Computed values

r²SCAN+rVV10 gives PtSi₂As₂ (space group Cc) a density of 7.24 g/cm³, an energy above competing phases of 19 meV/atom and a cohesive energy of 4.76 eV/atom.
r²SCAN+rVV10 gives MgAsBr₂ (space group P3̄m1) a density of 4.09 g/cm³, an energy above competing phases of 24 meV/atom and a cohesive energy of 3.22 eV/atom.
r²SCAN gives KBrO₃ (space group R3m) a volume of 16.9 Å³/atom. In experiments on KBrO3 (R3m), the volume is 16.95 Å³/atom (diffraction).
r²SCAN+U predicts that Cs₁₂Cr₅O₁₆F₇ (space group C2) has a volume of 22.1 Å³/atom.
PBEsol+DMFT at 600 K with a fixed double counting, paramagnetic gives ScNbFeSi₂ (space group C2/m) (double counting: fixed, kelvin: 600) a paramagnet's gap by DMFT of 0.0 eV, a mass enhancement by DMFT of 1.2, an electronic heat capacity coefficient γ by DMFT, per formula unit of 7.3 mJ/(mol K²), a paramagnet's largest lasting local moment along one axis by DMFT of 0.3 μB and a largest instantaneous local moment along one axis by DMFT of 1.74 μB.
GGA-PBEsol gives Th₄Si₃Cl₂ (space group P3̄m1) a resistivity at 300 K of 68.8 μΩ cm.
r²SCAN gives LiLuO₂ (space group C2/m) a volume of 11.8 Å³/atom.
r²SCAN predicts that In₂Bi (space group P6₃/mmc) has a volume of 29.0 Å³/atom.